SevenNet-0 (machine-learned potential) predicts that rhombohedral CdHg2O5Zn2 (space group R3m) has a volume of 15.5 Å3/atom.

MACE-MPA-0 (machine-learned potential) predicts that PbSiO4 (space group P2221) has a volume of 19.0 Å3/atom.

AM05 gives rhombohedral AlBN2 (space group R3m) (at 6 GPa) a volume of 8.0 Å3/atom.

PET-OMAD-S+D3(BJ) (machine-learned potential) gives InGa5Te3Se3 (space group Cm) (-2% uniaxial strain along [010]) a volume of 25.6 Å3/atom.

HSE06+D3 gives monoclinic ordered GaSe0.5S0.5 (space group C2/m) a volume of 23.7 Å3/atom.

r2SCAN+SOC predicts that orthorhombic ReRh2 (space group Cmcm) (at 7.5 GPa) has a volume of 13.6 Å3/atom.

PET-OMAD-S (machine-learned potential) gives tetragonal BeCu2GeTe4 (space group I-42m) a volume of 25.2 Å3/atom.

DFT-r2SCAN gives Ca3W2As6 (space group I4/mmm) a volume of 24.7 Å3/atom.

HISS gives BaSrAu4 (space group C2/m) a volume of 27.4 Å3/atom.

MACE-MPA-0 (machine-learned potential) gives cubic Pt3RuSr8 (space group Pm-3m) a volume of 34.1 Å3/atom.

DFT-r2SCAN predicts that hexagonal CoHfP (space group P-62m) has a volume of 13.5 Å3/atom.

DFT-HSE06 predicts that tetragonal Mo5Nb2Ta (space group I4/mmm) (-1.5% biaxial strain in the (001) plane) has a volume of 15.9 Å3/atom.

DFT-PBEsol predicts that In4Br3Cl (space group Cm) has a volume of 29.7 Å3/atom.

PET-OMAD-S (machine-learned potential) predicts that rhombohedral CNNbTi (space group R-3m) has a volume of 10.2 Å3/atom.

DFT-PBEsol gives tetragonal AtH2LiNa2 (space group I4/mmm) a volume of 18.2 Å3/atom.

r2SCAN+rVV10 predicts that trigonal Hf4S3Se2Te3 (space group P3m1) has a volume of 26.0 Å3/atom.

DFT-HSE06 gives Na2LiSb (space group P63/mmc) a volume of 25.7 Å3/atom.

r2SCAN+rVV10 gives monoclinic O3W (space group P2_1/c) (-3% uniaxial strain along [100]) a volume of 12.4 Å3/atom. Measurements on unstrained O3W (P21/c) find a volume of 13.22 Å³/atom (diffraction).

r2SCAN+rVV10 gives orthorhombic Al2GaN4Y (space group Pmm2) a volume of 12.2 Å3/atom.

DFT-PBEsol predicts that cubic AlCoCuTa (space group F-43m) has a volume of 13.1 Å3/atom.

DFT-PBEsol predicts that cubic AuCuTiZn (space group F-43m) has a volume of 14.5 Å3/atom.

optB88-vdW gives TeSe2 (space group C2/m) (+1% uniaxial strain along [001]) a volume of 28.7 Å3/atom.

GFN1-xTB (tight binding) predicts that tetragonal Br4Cu2Zn (space group P-42m) has a volume of 27.0 Å3/atom.

PET-OMat-S (machine-learned potential) gives ferroelectric LiNbO3 (+1% biaxial strain in the (0001) plane) a volume of 11.2 Å3/atom. As measured, unstrained LiNbO3 (R3c) has a volume of 10.62 Å³/atom (diffraction).

non-SCC DFTB (tight binding) gives BN (space group F-43m) (+2.4% uniaxial strain along [111]) a volume of 6.5 Å3/atom. Experiment gives unstrained BN (F-43m) a volume of 5.91 Å³/atom (diffraction).

PET-MAD-S 1.6 (machine-learned potential) gives V2W (space group P-3m1) a volume of 14.4 Å3/atom.

DFT-PBEsol gives monoclinic ordered Al1.5In0.5S3 (space group Cm) (+1% biaxial strain in the (001) plane) a volume of 25.5 Å3/atom.

DFT-r2SCAN predicts that MgO3Si post-perovskite (space group Cmcm) (+1% uniaxial strain along [010]) has a volume of 8.2 Å3/atom. As measured, unstrained MgO3Si (Pbca) has a volume of 10.39 Å³/atom (diffraction).

MACE-MPA-0 (machine-learned potential) predicts that GaAlN2 (space group P4/nmm) (at 2.5 GPa) has a volume of 8.9 Å3/atom.

HSE06+D3(BJ) gives BiSAt (space group P21/m) (+3% uniaxial strain along [100]) a volume of 34.0 Å3/atom.

DFT-r2SCAN predicts that VCr2 (space group I4/mmm) has a volume of 11.8 Å3/atom.

PET-OMat-S (machine-learned potential) predicts that Pb6SSe4Te (space group P3m1) has a volume of 30.4 Å3/atom.